{"formula": "sodium rhodium telluride NaRhTe2", "sg": "P-3m1", "xc": "r2SCAN+rVV10", "V/N [Å³/atom]": 25}
{"formula": "ScAlSi", "sg": "P-62m", "xc": "DFT-r2SCAN", "V/N [Å³/atom]": 17}
{"formula": "tantalum gallium carbide Ta2Ga4C5", "sg": "R-3m", "xc": "DFT-r2SCAN", "V/N [Å³/atom]": 12}
{"formula": "Cd-In compound Cd11In", "sg": "Amm2", "xc": "DFT-r2SCAN", "V/N [Å³/atom]": 22}
{"formula": "NiPd2Sn4", "sg": "R-3m", "xc": "DFT-r2SCAN", "V/N [Å³/atom]": 20}
{"formula": "silver indium gallium telluride Ag2InGaTe4", "sg": "I-4", "xc": "HSE06+D3", "V/N [Å³/atom]": 31}
{"formula": "Cu4FeGe2S7", "sg": "C2", "xc": "DFT-r2SCAN", "V/N [Å³/atom]": 18}
{"formula": "KBaBi2O6", "sg": "I-42m", "xc": "DFT-r2SCAN", "V/N [Å³/atom]": 16}
{"formula": "Ce-Co-Al compound Ce2Co15Al2", "sg": "R-3m", "xc": "DFT-r2SCAN", "V/N [Å³/atom]": 13}
{"formula": "Er4Sb3Te", "sg": "Pmmm", "xc": "r2SCAN+D4", "V/N [Å³/atom]": 28}
{"formula": "NaInS2", "sg": "I-42d", "xc": "r2SCAN+rVV10", "V/N [Å³/atom]": 26, "observed": "NaInS2 (R-3m): volume = 20.76 Å³/atom (diffraction)"}
{"formula": "scandium indium sulfide ScInS3", "sg": "Cmc21", "xc": "DFT-r2SCAN", "V/N [Å³/atom]": 24}
{"formula": "nickel germanide Ni7Ge3", "sg": "C2/m", "xc": "DFT-r2SCAN", "V/N [Å³/atom]": 11}
{"formula": "Cu2MgSiTe4", "sg": "I-42m", "xc": "r2SCAN+rVV10", "V/N [Å³/atom]": 27}
{"formula": "yttrium thorium arsenide YThAs2", "sg": "R-3m", "xc": "r2SCAN+rVV10", "V/N [Å³/atom]": 26}
{"formula": "copper zinc silicon sulfide (Cu2ZnSiS4)", "sg": "Pmn21", "xc": "r2SCAN+rVV10", "V/N [Å³/atom]": 18, "observed": "volume = 18.26 Å³/atom (296 K, diffraction)"}